DFT results

With PET-MAD-S 1.6 (machine-learned potential), we obtain for As2Mg4O9 (P-3c1, #165) (remark: without LO-TO splitting) an ω_max(Γ) of 788 cm-1.

With PBE, we obtain for BaMnSb2 (I4/mmm) a volume of 30.5 Å³/atom. In experiments on it, the volume is 31.22 Å³/atom (diffraction).

With PET-MAD-S 1.6+D3(BJ) (machine-learned potential), we obtain for 2H-WSSe (P63mc) (+1.5% shear strain between [1-100] and [11-20]) a strain energy per atom of 1.207 meV/atom and a shear stress τ of 1.322 GPa.

With HSE06@PBE, we obtain for Li2TaNbO6 (C2) a calculated bandgap energy of 5.74 eV.

With SevenNet-0 (machine-learned potential), we obtain for zinc-blende BP (F-43m) a bulk modulus of 185 GPa. In the lab, it shows a bulk modulus of 173 GPa.

Calculations on SrPbHfTiO6 (Pmm2) (-3.6% uniaxial strain along [100]) with PET-MAD-S 1.6 (machine-learned potential) yield a strain energy per atom of 12.54 meV/atom and a σ (uniaxial, tension positive) of -8.290 GPa.

With PBE+U, we obtain for Mn2ZrTiO6 (R3) (+1.5% uniaxial strain along [1-100], other dimensions held) a maximum local spin moment of 4.546 μB.

Calculations on As2GaIn3Sb2 (R3m, #160) with SevenNet-l3i5 (machine-learned potential) yield a G_H of 16.62 GPa, an isotropic Young's modulus in the Voigt–Reuss–Hill (VRH) scheme of 43.83 GPa, a C11 of 63.41 GPa, a C12 of 29.04 GPa, a C13 of 26.65 GPa and a C33 of 70.19 GPa.